Within PBE0, orthorhombic HoCoO3 (Pnma, No. 62) (geometry optimized at the r²SCAN+U level) (remark: 4f levels left out) is found to have a theoretical VBM–CBM gap of 3.95 eV. Within revPBE, orthorhombic EuCdGeS4 (Ama2, No. 40) is found to have a m_spin(Eu) of 6.83 μ_B. PbBi2S4 (Pnma) was studied in r2SCAN+D4, where its c33 equals 75.6 GPa, its c44 equals 36.6 GPa and its c66 equals 19.3 GPa. Within HSE06 hybrid DFT, calcite-type FeBO3 is found to have a theoretical VBM–CBM gap of 3.67 eV. Zn2Mo3O8 (P63mc) was studied in rev-vdW-DF2, where its formation enthalpy equals -1.95 eV atom⁻¹. Within HSE06+D3, C15 HfCo2 is found to have a volume of 13.5 A^3/atom. Measurements on HfCo2 (Fd-3m) find a volume of 13.68 Å³/atom (diffraction). Within DFT (PBE), beta-Ti3Au is found to have a volume of 16.7 A^3/atom. In experiments on it, the volume is 16.54 Å³/atom (diffraction). Within r2SCAN+D4, B1 SrO is found to have a long-wavelength transverse optical (TO) phonon frequency of 217 1/cm. In experiments on it, the zone-centre TO phonon is 227 cm⁻¹.